Simulation summary

[optB88-vdW] LiBa2CuO4 (P4/mmm, No. 123): volume per atom = 15.6 Å³/atom
[SevenNet-l3i5 (machine-learned potential)] cadmium metatantalate (C2/m, No. 12): heat of formation = -2.47 eV atom⁻¹
[r²SCAN] C16 Zr2Ni (I4/mcm, No. 140), +2.25% uniaxial strain along [110]: lowest optical-branch frequency at the BZ center (negative for an imaginary mode) = 121.7 cm-1
[PET-OMat-S (machine-learned potential)] ScSnTe (P4/nmm, No. 129): heat of formation = -0.79 eV atom⁻¹
[PET-OMat-S (machine-learned potential)] KRb2BP2 (I4/mmm, No. 139): heat of formation = -0.26 eV atom⁻¹
[PET-OMat-S (machine-learned potential)] indium monoxide (Immm, No. 71): average lattice thermal conductivity at 300 K = 16.80 W m-1 K-1, average lattice thermal conductivity of the isotopically pure crystal at 300 K = 16.82 W m-1 K-1
[rVV10] 1T-vanadium disulfide, +1.2% uniaxial strain along [11-20]: near-Fermi-level density of states (DOS, window half-width ≈ 0.2 eV) = 0.542 states/eV per atom, Fermi-surface average of vF = 2.965 10⁵ m/s, spin polarisation near the Fermi level = 3.83 %, max. atomic spin moment ms = 0.634 Bohr magnetons, E(ε) − E(0) = 0.917 meV atom⁻¹, uniaxial normal stress (compression negative) = 1.456 GPa
[DFT-LDA] Sn4N (Cmmm, No. 65): near-Fermi-level density of states (DOS, window half-width ≈ 0.2 eV) = 0.455 states/eV per atom
[r²SCAN] ordered Ba0.25Ca0.75Se (P4/mmm, No. 123), at 6 GPa: (V − V0)/V0 = -9.797 %
[r²SCAN] ilmenite-type ZnSiO3 (R-3): heat of formation = -2.37 eV atom⁻¹; vs experiment: ZnSiO3 (phase not stated): formation enthalpy -294.6 kcal/mol, or -2.555 eV/atom (298 K)
[GGA-PBEsol] marcasite iron(II) disulfide (Pnnm, No. 58), at 4 GPa: K0 = 192 GPa; vs experiment: FeS2 (Pnnm): bulk modulus 146.5 GPa (powder, high-pressure X-ray diffraction)
[GGA-PBEsol] Sc2TiSnN (P4/mmm, No. 123): heat of formation = -1.19 eV atom⁻¹